Calculated properties

α-KHF2 in I4/mcm, uniaxial strain ε = +0.75% along [100] / MACE-MPA-0 (machine-learned potential) / V/N: 14.5 A^3/atom [experiment: unstrained KHF2 (I4/mcm): volume = 13.68 Å³/atom (diffraction)]